Calculated properties

At the DD-PBE0 level, Pb<sub>2</sub>SrS<sub>3</sub> (space group Immm, no. 71) shows a calculated band gap of 2.00 eV. When BeS (F-43m) is measured, the band gap is 5.5 eV. At the r2SCANh level, wurtzite beryllium sulfide shows a calculated band gap of 4.68 eV. In experiments on BeTe (zinc blende, F-43m), the band gap is 2.8 eV (300 K, indirect, optical reflection). At the LDA level, rock-salt beryllium telluride shows a calculated band gap of 0.00 eV. According to HSE06, PbNb<sub>2</sub>GaSb<sub>2</sub> (space group P-4m2, no. 115) (on the lattice of GeNb2GaSb2) has a calculated band gap of 0.00 eV. According to HSE06, NaKO (space group R3m, no. 160) has a calculated band gap of 2.85 eV. At the HSE06 level, InBiTe<sub>2</sub> (space group R3m, no. 160) shows a calculated band gap of 0.59 eV. In experiments on unstrained GeO2 (rutile, P42/mnm), the band gap is 4.68 eV (10 K, optical absorption). At the LDA (VWN) level, α-PbO2-type germanium dioxide (+4.5% shear strain between [010] and [100]) shows a calculated band gap of 1.98 eV. At the DD-r2SCANH level, RaCaSe<sub>2</sub> (space group R-3m, no. 166) shows a calculated band gap of 3.46 eV.